Formula & Space group & Functional & Calculated VBM–CBM gap [eV] & expt. \\
\hline
RaAcI5 & P21/m, #11 & HSE & 3.45 & - \\
Hg(HF)(AsF6)2 & P21/c, #14 & HSE & 5.67 & - \\
MgPtAl & Pnma, #62 & r²SCAN & 0.00 & - \\
Pb2SCl2 & P-3m1, #164 & HSE & 2.33 & - \\
BaOs2B2 & Fddd & r²SCAN & 0.00 & - \\
K2TiCl6 & P-31m, #162 & r2SCAN+rVV10 & 2.56 & - \\
NaScTiO4 & Pnma & DD-r2SCANH & 4.92 & - \\
Ba2SrSb2 & Pnma, #62 & HSE & 1.04 & - \\
beta-SbO2 & C2/c, #15 & HSE & 3.51 & SbO2 (Pna21): band gap = 3.26 eV (powder, UV-vis absorption at room temperature) \\
V2MoO8 & Pmn21, #31 & HSE & 2.61 & - \\
monoclinic ScOF & P21/c & r²SCAN & 5.05 & - \\
MgO & - & an optimally tuned hybrid & 8.20 & band gap = 7.83 eV (rock salt) \\